{"compound": "WO2", "space_group": "C2/c, #15", "method": "r2SCAN+U", "V/N [Å3/atom]": 13.1, "experiment": "WO2 (P21/c): volume = 11.09 Å³/atom (diffraction)"}
{"compound": "Fe2NbSb", "space_group": "P3m1", "method": "r2SCAN+rVV10", "V/N [Å3/atom]": 15.6}
{"compound": "Co4ZnAl3", "space_group": "Im-3m, #229", "method": "r2SCAN", "V/N [Å3/atom]": 11.3}
{"compound": "Ta4V13Cr3B16", "space_group": "Pmmm, #47", "method": "r2SCAN", "V/N [Å3/atom]": 10.0}
{"compound": "Y2PtSe4", "space_group": "P42/n, #86", "method": "r2SCAN+rVV10", "V/N [Å3/atom]": 24.6}
{"compound": "GdAlO2", "space_group": "P21/m, #11", "method": "r2SCAN", "V/N [Å3/atom]": 15.8}
{"compound": "ordered V3Sb0.5P0.5", "space_group": "Pmna, #53", "method": "r2SCAN", "V/N [Å3/atom]": 13.5}
{"compound": "AuSbF2", "space_group": "Cmcm, #63", "method": "r2SCAN+rVV10", "V/N [Å3/atom]": 19.7}
{"compound": "SrLaGe3", "space_group": "I-42d, #122", "method": "r2SCAN", "V/N [Å3/atom]": 27.3}
{"compound": "Au2Ge", "space_group": "Imma, #74", "system": "NM calculation", "method": "r2SCAN", "V/N [Å3/atom]": 19.5}
{"compound": "YMn2Cm2O4NCl2", "space_group": "P-4m2, #115", "method": "r2SCAN", "V/N [Å3/atom]": 16.7}
{"compound": "PbGeAs2", "space_group": "I-42d, #122", "method": "r2SCAN+rVV10", "V/N [Å3/atom]": 25.8}
{"compound": "PmBr3", "space_group": "R-3, #148", "method": "r2SCAN+rVV10", "V/N [Å3/atom]": 36.7}
{"compound": "SrScSiBO6", "space_group": "P21/c, #14", "method": "r2SCAN", "V/N [Å3/atom]": 11.0}
{"compound": "Ni2Rh2O5", "space_group": "Pnma", "method": "r2SCAN+U", "V/N [Å3/atom]": 10.2}
{"compound": "MnAl2Te4", "space_group": "P-3m1, #164", "method": "r2SCAN+rVV10", "V/N [Å3/atom]": 30.4}
{"compound": "V11Mn8Al5", "space_group": "P4/nmm", "method": "r2SCAN", "V/N [Å3/atom]": 13.8}
{"compound": "Sc6Ni12Cu6Ga14Ge", "space_group": "Pmm2", "method": "r2SCAN", "V/N [Å3/atom]": 13.7}
{"compound": "AuTaSbS5", "space_group": "P-1, #2", "method": "r2SCAN+rVV10", "V/N [Å3/atom]": 24.2}
{"compound": "Li3AlF6", "space_group": "R3", "method": "r2SCAN0", "V/N [Å3/atom]": 9.0}
{"compound": "BiNi2MoO4NF2", "space_group": "Cm, #8", "method": "r2SCAN+rVV10", "V/N [Å3/atom]": 11.9}
{"compound": "PbCl2-type CaF2", "method": "r2SCAN", "V/N [Å3/atom]": 12.3, "experiment": "CaF2 (Fm-3m): volume = 13.50 Å³/atom (100 K, diffraction)"}
{"compound": "Ti2RuO6", "space_group": "Pmn21, #31", "method": "r2SCANh", "V/N [Å3/atom]": 10.4}
{"compound": "LiAgMgSiS4", "space_group": "Pc, #7", "method": "r2SCANh", "V/N [Å3/atom]": 21.1}
{"compound": "Cr2Ge", "space_group": "I4/mcm, #140", "method": "r2SCAN", "V/N [Å3/atom]": 14.6}
{"compound": "SrSc2TiS6", "space_group": "P212121, #19", "method": "r2SCAN+rVV10", "V/N [Å3/atom]": 21.5}
{"compound": "Zn2MoO5", "space_group": "C2/m, #12", "method": "r2SCAN", "V/N [Å3/atom]": 13.8}
{"compound": "Mn5PtAs2", "space_group": "I4/mcm, #140", "method": "r2SCAN+rVV10", "V/N [Å3/atom]": 15.6}
{"compound": "MgHf2Ta2C2", "space_group": "I4/mmm, #139", "method": "r2SCAN", "V/N [Å3/atom]": 15.6}
{"compound": "HfNi3", "space_group": "Pm-3m", "system": "no spin", "method": "r2SCAN", "V/N [Å3/atom]": 12.6}
{"compound": "ZrWTe4", "space_group": "C2/m", "system": "no spin", "method": "r2SCAN+rVV10", "V/N [Å3/atom]": 28.7}
{"compound": "CuThZrN3", "space_group": "Pnma, #62", "system": "NM calculation", "method": "r2SCAN", "V/N [Å3/atom]": 13.0}